DFT results

When MnRhSb6 (C2/m) (on the lattice of MnCoSb6) is calculated with PBEsol, the density of states within about 0.4 eV of the Fermi level is 0.469 states/eV per atom, the spin polarisation near the Fermi level is -71.81 % and the largest spin moment on one atom is 1.911 μB.
When PdNiSi2 (Pm) is calculated with r2SCAN, the density of states within about 0.4 eV of the Fermi level is 0.269 states/eV per atom.
When MnFeCr4S8 (F-43m) is calculated with PBE (remark: not the ground state; doubtful: the average over energy may be far from the value at the Fermi level itself, and can even change the other way), the density of states within about 0.4 eV of the Fermi level is 0.420 states/eV per atom and the spin polarisation near the Fermi level is -23.17 %.
When AuCu5Sn6 (C2/m) (+0.5% uniaxial strain along [100]) is calculated with PBE, the density of states within about 0.4 eV of the Fermi level is 0.358 states/eV per atom, the energy relative to the unstrained cell is 0.117 meV/atom and the uniaxial stress, positive in tension is 0.344 GPa.
We ran PBE on Ba3TaTi2O9 (P4/mmm) (-1% uniaxial strain along [110]) and found that its density of states within about 0.4 eV of the Fermi level is 0.187 states/eV per atom, its spin polarisation near the Fermi level is 17.52 %, its energy relative to the unstrained cell is 1.168 meV/atom and its uniaxial stress, positive in tension is -2.610 GPa.
We ran PBE+D3(BJ) on Ta2WMoS8 (Cm) (+2.4% biaxial strain in the (001) plane, other dimensions held) and found that its density of states within about 0.4 eV of the Fermi level is 0.408 states/eV per atom, its energy relative to the unstrained cell is 8.896 meV/atom and its mean in-plane stress, positive in tension is 3.132 GPa.
When CrGa4 (C2/m) (-2% biaxial strain in the (001) plane) is calculated with PBEsol, the density of states within about 0.4 eV of the Fermi level is 0.496 states/eV per atom and the largest spin moment on one atom is 2.368 μB.
When gallium monoxide (R3m) is calculated with PBE, the density of states within about 0.4 eV of the Fermi level is 0.341 states/eV per atom.
We ran PBE on Ni4GeSi3 (P21) and found that its density of states within about 0.4 eV of the Fermi level is 0.281 states/eV per atom.
We ran r2SCAN on RuCo2Ni2Si10 (R3m) (+2.4% biaxial strain in the (0001) plane) and found that its density of states within about 0.4 eV of the Fermi level is 0.290 states/eV per atom.
When HfMo2N3 (P-3m1) is calculated with PBEsol, the density of states within about 0.4 eV of the Fermi level is 0.359 states/eV per atom.
We ran PBE on iron distannide (Fmmm) (-2% uniaxial strain along [001]) and found that its density of states within about 0.4 eV of the Fermi level is 0.522 states/eV per atom, its largest spin moment on one atom is 1.834 μB, its energy relative to the unstrained cell is 4.207 meV/atom and its uniaxial stress, positive in tension is -3.628 GPa. Measurements on unstrained FeSn2 (I4/mcm) find an ordered moment of 1.7 μB (for Fe, at 5 K).
We ran PBEsol on Hf5Ga3 (P63/mcm) (-2.4% biaxial strain in the (0001) plane) and found that its density of states within about 0.4 eV of the Fermi level is 0.659 states/eV per atom, its energy relative to the unstrained cell is 21.31 meV/atom and its mean in-plane stress, positive in tension is -7.857 GPa.
When GeBi2Ga2Te7 (P-3m1) is calculated with rev-vdW-DF2, the density of states within about 0.4 eV of the Fermi level is 0.336 states/eV per atom.
We ran PBEsol on Si2GeSn (Cm) and found that its density of states within about 0.4 eV of the Fermi level is 0.121 states/eV per atom.
We ran PBE on Cu6SeO5 (P3m1) (at 1.5 GPa) and found that its density of states within about 0.4 eV of the Fermi level is 0.686 states/eV per atom.
We ran PBEsol on Sc3Y2AlN6 (C2/m) (on the lattice of Sc3In2AlN6) and found that its density of states within about 0.4 eV of the Fermi level is 0.034 states/eV per atom.
When TaNb3O8 (Cmmm) (-1% uniaxial strain along [001]) is calculated with PBEsol, the density of states within about 0.4 eV of the Fermi level is 0.432 states/eV per atom, the energy relative to the unstrained cell is 1.003 meV/atom and the uniaxial stress, positive in tension is -2.549 GPa.
We ran PBEsol on Pb2SnNb3O9 (P-3m1) (-1.6% biaxial strain in the (0001) plane) and found that its density of states within about 0.4 eV of the Fermi level is 0.349 states/eV per atom, its energy relative to the unstrained cell is 1.056 meV/atom and its mean in-plane stress, positive in tension is -0.879 GPa.
We ran PW91 on MgAs2O5 (Cmcm) (remark: doubtful) and found that its density of states within about 0.4 eV of the Fermi level is 0.201 states/eV per atom.
We ran LDA on B4Al2N5P (P3m1) (remark: doubtful) and found that its density of states within about 0.4 eV of the Fermi level is 0.065 states/eV per atom.
When LaYRu6Sn4 (P6/mmm) is calculated with PBE, the density of states within about 0.4 eV of the Fermi level is 1.082 states/eV per atom, the spin polarisation near the Fermi level is -13.53 % and the largest spin moment on one atom is 0.371 μB.
We ran LDA on Pt4S3Se5 (P3m1) and found that its density of states within about 0.4 eV of the Fermi level is 0.225 states/eV per atom.
When Co3NiSi8 (C2/m) (-3.6% uniaxial strain along [001]) is calculated with PBEsol, the density of states within about 0.4 eV of the Fermi level is 0.263 states/eV per atom, the energy relative to the unstrained cell is 11.41 meV/atom and the uniaxial stress, positive in tension is -8.255 GPa.